DFT results

PET-MAD-S 1.6 (machine-learned potential) run on ScInPo2 (space group P-3m1) finished: single-crystal elastic constant C44 = 33.18 GPa, Hill-averaged Poisson ratio = 0.196, polycrystalline longitudinal sound velocity = 3.018 km s⁻¹, isotropic aggregate V_S = 1.855 km s⁻¹, θ_D from the mean sound velocity = 188.6 K
TASK run on Br2ISc (space group P6_3/mmc), at the lattice parameters of GaBr2I finished: computed band gap E_g = 0.00 eV
HSE06 run on Mg2Ge (space group Pnma), +1.6% biaxial strain in the (001) plane finished: mean density of states in a window of roughly ±0.4 eV centred on E_F = 0.129 states/eV per atom
r2SCAN+D3(BJ) run on MgSe2 (space group P6_3/mmc) (remark: doubtful: the cell's symmetry or starting geometry may have kept it from a lower structure) finished: ρ_calc = 4.499 g cm⁻³, mean NN distance = 2.691 angstrom, cell parameter a = 3.264 angstrom, lattice constant c = 14.59 angstrom, minimum nearest-neighbour distance for Mg = 2.691 angstrom
PBEsol run on Co3Ga2Ge2 (space group R-3m) finished: volume per atom = 12.7 Å³/atom
r2SCAN run on epsilon-Bi2O3 (space group Pccn) finished: cell parameter a = 5.086 angstrom, lattice constant b = 12.69 angstrom, lattice constant c = 5.604 angstrom, ρ_calc = 8.555 g cm⁻³, mean NN distance = 2.118 angstrom, shortest O nearest-neighbour distance = 2.100 angstrom [experimental value: a = 4.955, b = 12.73, c = 5.585 Å (293 K, diffraction, on the paper's own axes); Bi2O3 (α (bismite), P21/c): density 9.371 g/cm³ (298 K, X-ray density)]
PET-OMAD-S (machine-learned potential) run on Zr2TaNbGe2 (space group Immm) (remark: without LO-TO splitting) finished: highest Γ-point phonon frequency = 254 cm⁻¹
HSE06 run on Al7Ni3Pt2Rh2 (space group P4/mmm) finished: computed band gap E_g = 0.00 eV
PBEsol run on BaBrSe (space group Immm) finished: volume per atom = 35.5 Å³/atom
r2SCAN run on Nb3Cu (space group Pm-3n), on the lattice of Nb3Au finished: mean NN distance = 2.686 angstrom, average Cu-site bond length (12 nearest neighbors) = 2.917 angstrom
r2SCAN run on PtTi2Zr (space group Ama2) finished: mean density of states in a window of roughly ±0.2 eV centred on E_F = 1.199 states/eV per atom
r2SCAN run on O3SiZn (space group Cmcm) finished: 50th-percentile optical transition energy = 12.52 eV